Computed values

Task: estimate the Stillinger-Weber (force field) result for ordered HgSe<sub>0.125</sub>Te<sub>0.875</sub> (Fmm2).
Answer: bulk modulus 43 GPa

Task: estimate the DFT-PBEsol result for LaRu<sub>3</sub>B<sub>2</sub> (P6/mmm).
Answer: density of states within about 0.2 eV of the Fermi level 0.689 states/eV per atom

Q: What does rVV10 give for MgCo<sub>4</sub>In<sub>3</sub> (P4/mmm)?
A: The lowest optical phonon at the zone centre (negative if imaginary) is 91.89 cm⁻¹.

Q: What does WC give for SrZrNi<sub>2</sub>Sb<sub>2</sub> (R3m) (remark: doubtful: it includes the strain energy of another functional's geometry)?
A: The formation energy is -0.71 eV per atom.

Task: estimate the SevenNet-l3i5 (machine-learned potential) result for TiPt<sub>2</sub>Al<sub>4</sub> (R-3m) (-0.75% biaxial strain in the (11-20) plane).
Answer: energy relative to the unstrained cell 1.082 meV/atom and mean in-plane stress, positive in tension -1.459 GPa

Q: What does DFT-r2SCAN give for Na2Ba2UO2S4 (P-1)?
A: The hole mass (harmonic mean over directions) is 1.864 m_e.

Q: What does PET-OMAD-S+D3(BJ) (machine-learned potential) give for Ag<sub>2</sub>HgGeSSe<sub>3</sub> (Cm)?
A: The lowest optical phonon at the zone centre (negative if imaginary) is 21.69 cm⁻¹.

Q: What does DFT-r2SCAN give for Al<sub>4</sub>NP<sub>2</sub>As (Pm)?
A: The shear modulus (Hill average) is 56.08 GPa, the Young's modulus (Hill average) is 141.8 GPa, the Poisson's ratio (Hill average) is 0.265, the Vickers hardness (empirical estimate) is 8.467 GPa and the longitudinal speed of sound in a polycrystal is 7.650 km/s.

Task: estimate the bond-order (force field) result for CdTe (P4<sub>2</sub>/mnm) (+3.38% shear strain between [001] and [110]).
Answer: energy relative to the unstrained cell 1.491 meV/atom and shear stress 0.387 GPa

Task: estimate the WC result for Ni<sub>2</sub>W<sub>2</sub>Si<sub>3</sub>Ge (P4mm).
Answer: volume 13.1 Å³ per atom

Task: estimate the PET-OMat-S (machine-learned potential) result for Cs<sub>2</sub>RbKCd<sub>4</sub>P<sub>4</sub> (C2/m) (-1% biaxial strain in the (010) plane).
Answer: volume 31.5 Å³ per atom

Task: estimate the optB88-vdW result for HfWZr<sub>2</sub>Si<sub>4</sub> (Pmm2) (remark: doubtful: it includes the strain energy of another functional's geometry).
Answer: formation energy -0.26 eV per atom

Q: What does optPBE-vdW give for Cd<sub>3</sub>Mg<sub>3</sub>Se<sub>2</sub>Te<sub>4</sub> (Cm) (remark: doubtful: it includes the strain energy of another functional's geometry)?
A: The formation energy is -0.75 eV per atom.

Q: What does HISS give for ScNi4Zn (F-43m) (+0.75% biaxial strain in the (001) plane)?
A: The density of states within about 0.2 eV of the Fermi level is 0.370 states/eV per atom, the energy relative to the unstrained cell is 0.984 meV/atom and the mean in-plane stress, positive in tension is 1.660 GPa.

Q: What does PET-OMat-S (machine-learned potential) give for CaCuP (Amm2)?
A: The volume is 18.7 Å³ per atom.

Q: What does optPBE-vdW give for TiAu<sub>6</sub>Pb (C2/m)?
A: The volume is 20.0 Å³ per atom.

Q: What does SevenNet-0 (machine-learned potential) give for Ga3Al2N2P3 (Cm)?
A: The lowest optical phonon at the zone centre (negative if imaginary) is 75.35 cm⁻¹.

Task: estimate the PET-OMat-S (machine-learned potential) result for AgNi<sub>3</sub>In (P-1).
Answer: lowest optical phonon at the zone centre (negative if imaginary) 77.59 cm⁻¹

Task: estimate the DFT-r2SCAN result for Ru<sub>4</sub>PtNi (P3m1).
Answer: formation energy 0.09 eV per atom

Q: What does DFT-PBEsol give for ordered HfS0.5Se0.5Te (#25) (at 1.5 GPa)?
A: The volume is 26.5 Å³ per atom.

Q: What does PBEsol+DMFT give for VTaSiC3 (P3m1)?
A: The largest lasting moment of a d shell in the paramagnet is 0.194 μB, the largest instantaneous moment of a d shell is 1.702 μB and the mass enhancement of the quasiparticles is 1.114.

Task: estimate the DFT-r2SCAN result for TbPtC2 (Amm2) (+2% uniaxial strain along [100], other dimensions held) (remark: doubtful: the cells may be in different spin or electronic states, so their differences needn't come from the stated change).
Answer: density of states within about 0.2 eV of the Fermi level 1.196 states/eV per atom, mean Fermi velocity 1.013 10⁵ m/s, spin polarisation near the Fermi level -84.51 % and largest spin moment on one atom 5.682 μB

Q: What does DFT-r2SCAN give for PbGeSeO<sub>6</sub> (P312) (-0.75% uniaxial strain along [0001])?
A: The calculated smallest direct gap is 2.547 eV.

Task: estimate the DFT-r2SCAN result for AgAu<sub>5</sub>P (P4/mmm).
Answer: density of states within about 0.2 eV of the Fermi level 0.314 states/eV per atom

Q: What does PET-OMat-S (machine-learned potential) give for NbIr<sub>2</sub>Co (Amm2)?
A: The bulk modulus is 277 GPa.

Q: What does SevenNet-l3i5+D3(BJ) (machine-learned potential) give for KAlTe<sub>2</sub> (C2/c)?
A: The bulk modulus is 19 GPa.

Q: What does revPBE0 give for ZrTe<sub>5</sub> (Cmcm) (+1.5% uniaxial strain along [001])?
A: The calculated band gap is 0.53 eV.
Experimentally, unstrained ZrTe5 (orthorhombic Cmcm) has a band gap of 0.01 eV (single crystal, 2 K, magneto-optical transmission).

Task: estimate the MACE-MPA-0 (machine-learned potential) result for Gd<sub>2</sub>MnIr<sub>4</sub>As<sub>3</sub> (P-4m2).
Answer: formation energy -0.68 eV per atom

Q: What does TASK give for AuBiO<sub>2</sub> (P6<sub>3</sub>/mmc)?
A: The calculated smallest direct gap is 2.472 eV.

Q: What does MS0 give for YCrRh6 (P4/mmm)?
A: The volume is 14.5 Å³ per atom.

Task: estimate the rVV10 result for CH<sub>3</sub>Cl<sub>3</sub>Sn (Pnma) (at 3 GPa) (remark: doubtful).
Answer: hole mass (harmonic mean over directions) 1.304 m_e

Task: estimate the OFR2 result for Sc8ZrP6 (R-3) (at 1.5 GPa).
Answer: volume 19.9 Å³ per atom